monoclinic KICl2 (001) (space group C2/c, No. 15), d_slab = 13.0 Å; sX-LDA; calculated direct band gap: 3.181 eV
rhombohedral CdCl2 (space group R-3m, No. 166), atomically thin sheet, 2-layer-thick film; HSE06@PBE; calculated direct band gap: 5.094 eV [measured: bulk CdCl2 (R-3m): band gap 6.4 eV (single crystal, near-normal-incidence reflectance)]
CuGaTe2, (110) film, about 8 Å thick, with S for the outermost Te; HSE06 hybrid DFT; calculated direct band gap: 1.875 eV
rhombohedral Cd3Zn2SSe4 (space group R3m, No. 160); r2SCAN meta-GGA; calculated direct band gap: 1.160 eV
tetragonal RbNa2TaSe4 (100) (space group I-42m, No. 121), d_slab = 3.8 Å; r2SCAN+D3(BJ); calculated direct band gap: 2.546 eV
tetragonal SrCaCr2O8 (100) (space group I-4m2, No. 119), d_slab = 11.1 Å; HSE06 hybrid DFT; calculated direct band gap: 4.035 eV
monoclinic Ga3N2P (100) (space group C2, No. 5), d_slab = 15.2 Å; DFT (PBEsol); calculated direct band gap: 1.149 eV
tetragonal Sr5Se4Te (001) (space group I4/m, No. 87), d_slab = 6.3 Å; HSE06 hybrid DFT; calculated direct band gap: 3.275 eV